DFT results

Ba3Zn2P4 (space group C2/m)
functional: PBEsol
bulk modulus B: 51 GPa

TiFeCoSi (space group I-4m2)
functional: TM
DOS within ~0.4 eV of E_F: 0.451 states/eV per atom
spin polarization around the Fermi energy: 93.90 %
maximum atom-resolved spin moment: 0.622 μ_B

intermetallic AuIn2 (space group Fm-3m)
functional: BEEF-vdW
volume: 26.3 Å³ per atom
measured: volume = 22.91 Å³/atom (diffraction)

ZnBaOTe (space group P63mc)
functional: SCAN+rVV10
electron effective mass: 0.19 m0

PbO2 (space group C2/m), at 3 GPa
functional: SevenNet-0 (machine-learned potential)
volume: 14.5 Å³ per atom
measured: PbO2 (P42/mnm) at ambient pressure: volume = 13.87 Å³/atom (diffraction)

Zn2CdS2Se (space group I-4m2)
functional: PET-OMat-S (machine-learned potential)
κ_l,avg (300 K): 11.80 W/mK
κ_lat ⊥ c at 300 K: 12.70 W/mK
Tr(κ_L)/3 at 300 K with zero isotopic mass variance: 12.27 W/mK

ordered Ga0.5Al1.5NP (space group Pm)
functional: PBEsol
remark: without LO-TO splitting
highest-frequency Γ mode without LO–TO splitting: 640 cm⁻¹

Sc2TeSe3 (space group P1), -4.5% biaxial strain in the (010) plane
functional: PBEsol
volume: 23.5 Å³ per atom

ordered HgS0.25Se0.5Te0.25 (space group P3m1), with the lattice vectors of Cd4SSe2Te
functional: r2SCAN
average nearest-neighbour interatomic distance: 2.641 Å
mean Hg-site bond distance (CN = 4): 2.678 Å

AuCa2O2Cl (space group R-3m)
functional: HSEsol
calculated band-gap energy: 4.03 eV

intermetallic LaNb2Ru3 (space group P4/mmm), under biaxial strain of +2.4% in the (100) plane
functional: PBEsol
volume: 18.1 Å³ per atom

Al2GaBN4 (space group I-4)
functional: SOGGA
elastic stiffness constant C13: 179.5 GPa
elastic stiffness constant C33: 335.4 GPa
elastic stiffness constant C44: 201.2 GPa
Poisson's ratio (Voigt–Reuss–Hill average): 0.246
Vickers hardness (empirical model): 21.54 GPa
aggregate compressional wave velocity V_P: 9.998 km s⁻¹